In experiments on unstrained GeO2 (P42/mnm), the volume is 9.23 Å³/atom (diffraction). SevenNet-0 (machine-learned potential) predicts that α-cristobalite GeO2 (P41212, #92) (+0.5% uniaxial strain along [110]) has a volume of 15.8 Å³ per atom.
SevenNet-0 (machine-learned potential) predicts that Ni6PtCo3Fe2 (Pm, #6) (-1% biaxial strain in the (010) plane) has a volume of 11.3 Å³ per atom.
When MgSO4 (Cmcm) is measured, the volume is 11.03 Å³/atom (300 K, diffraction). SevenNet-0 (machine-learned potential) gives alpha-MgSO4 a volume of 11.5 Å³ per atom.
Experiment gives unstrained GaS (P63/mmc) a volume of 21.57 Å³/atom (diffraction). MACE-MPA-0+D3(BJ) (machine-learned potential) predicts that β-GaS (-1% biaxial strain in the (0001) plane) has a volume of 21.6 Å³ per atom.
PET-MAD-S 1.6+D3(BJ) (machine-learned potential) predicts that Hg3AsSe4I (P63mc, #186) has a volume of 29.0 Å³ per atom.
DFT (LDA) predicts that ordered In0.5Ga0.5Sb (Pmn21, #31) has a volume of 30.4 Å³ per atom.
DFT (r2SCAN) predicts that Nb2TaHfN4 (P-6m2, #187) (P-6m2 order with 40% unlike pairs) has a volume of 10.9 Å³ per atom.
In the lab, CuAl2 (I4/mcm) shows a volume of 14.96 Å³/atom (diffraction). MACE-MPA-0 (machine-learned potential) predicts that C16 CuAl2 has a volume of 14.9 Å³ per atom.
DFT (r2SCAN) gives Pd2GeSi (P21) (remark: doubtful: it relaxed to a cell whose proportions differ from the given one's by over 8%) a volume of 16.0 Å³ per atom.
As measured, YAlO3 (P63/mmc) has a volume of 12.34 Å³/atom (diffraction). DFT-PBEsol predicts that cubic perovskite YAlO3 (Pm-3m) has a volume of 9.9 Å³ per atom.
DFT-PBE gives SnInAg6 (Pmm2, #25) (+1% biaxial strain in the (100) plane) a volume of 20.0 Å³ per atom.
DFT-PBEsol gives Zn2SSe (R3m) (+1.2% uniaxial strain along [0001]) a volume of 20.9 Å³ per atom.
PET-MAD-S 1.6 (machine-learned potential) gives VNbN2 (P3m1, #156) (-1% uniaxial strain along [1-100]) a volume of 11.8 Å³ per atom.
GFN1-xTB (tight binding) gives In6PAs5 (P3m1, #156) a volume of 27.8 Å³ per atom.
Measurements on unstrained Se (P3121) find a volume of 26.10 Å³/atom (diffraction). PET-OMat-S+D3(BJ) (machine-learned potential) predicts that Se (P3121) (+1.5% biaxial strain in the (0001) plane) has a volume of 25.8 Å³ per atom.
SevenNet-l3i5 (machine-learned potential) gives Sb2Fe2P3Cl3 (Pmm2) (remark: doubtful: it relaxed to a cell whose proportions differ from the given one's by over 8%) a volume of 21.7 Å³ per atom.
DFT-PBE predicts that Ni3PtSi4 (Pm, #6) (at 2.5 GPa) has a volume of 12.8 Å³ per atom.
PET-OMat-S (machine-learned potential) predicts that RuCoIrPtSi8 (Pmm2) (-2.4% biaxial strain in the (001) plane) has a volume of 14.7 Å³ per atom.
PET-OMAD-S (machine-learned potential) predicts that ordered AlP0.75As0.25 (I-42m, #121) has a volume of 21.0 Å³ per atom.
DFT (LDA) gives MoTaS3Se (P3m1, #156) (-1% uniaxial strain along [1-100]) a volume of 18.1 Å³ per atom.
DFT-PBEsol gives CuCoGe2 (Pmn21, #31) a volume of 13.5 Å³ per atom.
As measured, TaNaO3 (Pm-3m) has a volume of 12.15 Å³/atom (diffraction). SevenNet-0 (machine-learned potential) predicts that cubic TaNaO3 has a volume of 12.6 Å³ per atom.
Measurements on Mo5B2Si (I4/mcm) at ambient pressure find a volume of 12.47 Å³/atom (diffraction). DFT-PBEsol predicts that Mo5B2Si (I4/mcm, #140) (at 7.5 GPa) has a volume of 12.1 Å³ per atom.
DFT (r2SCAN) gives ordered Ge0.125Si0.875 (C2/m, #12) (+1.5% biaxial strain in the (010) plane) a volume of 20.9 Å³ per atom.